First-principles data

TlReO4 (P-1, no. 2) by r2SCAN+rVV10 → ΔEf -1.65 eV/atom
cryolite-type Na3AlH6 by DFT-r2SCAN → ΔEf -0.27 eV/atom; vs observed: formation enthalpy -238 kJ/mol
Ba2CaTeO6 (Fm-3m, no. 225) by HSEsol → ΔEf -2.54 eV/atom
chalcopyrite BeGeAs2 by r2SCANh → ΔEf -0.26 eV/atom
ThAl2 (I41/amd, no. 141) by DFT-r2SCAN → ΔEf -0.50 eV/atom; vs observed: ThAl2 (P6/mmm): formation enthalpy -140 kJ/mol (298 K, direct synthesis calorimetry)
CsH4F5 (I-4) by DFT-r2SCAN → ΔEf -1.99 eV/atom
AgAlP2Se6 (C2, no. 5) by HSEsol → ΔEf -0.41 eV/atom
K2Be2O3 (P21/c) by DFT-r2SCAN → ΔEf -2.25 eV/atom
Ni3Cr2O8 (R-3m, no. 166) by r2SCAN+U → ΔEf -1.49 eV/atom
La2AlAs (Cmcm, no. 63) by DFT-r2SCAN → ΔEf -1.10 eV/atom
K2NiO2 (Immm, no. 71), without spin polarization by r2SCAN+rVV10 → ΔEf -1.29 eV/atom
La2ScRh3 (R-3m) by DFT-PBE → ΔEf -0.72 eV/atom
AuGaO2 (R-3m, no. 166) by r2SCAN+rVV10 → ΔEf -1.38 eV/atom
MnCoRhSb (F-43m, no. 216) by DFT-r2SCAN → ΔEf -0.33 eV/atom
La2Cm4O9 (P31m, no. 157) by DFT-r2SCAN → ΔEf -3.55 eV/atom
Ti2AgZn (P4/mmm, no. 123) by optB86b-vdW → ΔEf -0.06 eV/atom
Rb9Cr2P4H5 (C2/m, no. 12) by r2SCAN+rVV10 → ΔEf -0.28 eV/atom
Ba2SrMoO6 (R3) by DFT-r2SCAN → ΔEf -2.77 eV/atom
LiNiRuF6 (P312, no. 149) by r2SCAN+rVV10 → ΔEf -2.31 eV/atom
Zn2NI (Pnma) by DFT-PBE → ΔEf -0.22 eV/atom
ZnNiO2 (P4/mmm, no. 123) by DFT-r2SCAN → ΔEf -1.34 eV/atom
CePO4 (P21/m, no. 11) by r2SCAN+U → ΔEf -3.29 eV/atom; vs observed: CePO4 (monazite, P21/c): formation enthalpy -1978 kJ/mol (298 K)
CaNi3Al2 (P6/mmm, no. 191) by DFT-r2SCAN → ΔEf -0.48 eV/atom
Mn(NH3)S (P21/m) by DFT-r2SCAN → ΔEf -0.61 eV/atom
Cr5O12 (P622, no. 177) by r2SCAN+U → ΔEf -1.72 eV/atom; vs observed: Cr5O12 (Pbcn): formation enthalpy -2888.9 kJ/mol (298 K)
TlAlF4 (C2/c, no. 15) by DFT-r2SCAN → ΔEf -3.26 eV/atom
KCuNiF6 (R-3m) by r2SCAN+U → ΔEf -2.22 eV/atom
PbNb2S3 (P-6m2) by DFT-PBE → ΔEf -0.96 eV/atom
Co6Ni16Si7 (I4/mmm, no. 139) by DFT-r2SCAN → ΔEf -0.28 eV/atom
VMoNF5 (Pc, no. 7) by r2SCAN+rVV10 → ΔEf -2.51 eV/atom
Al (Fm-3m) by DFT-PBE → ΔEf 0.00 eV/atom
PbSiF6 (R-3m, no. 166) by r2SCAN+rVV10 → ΔEf -3.20 eV/atom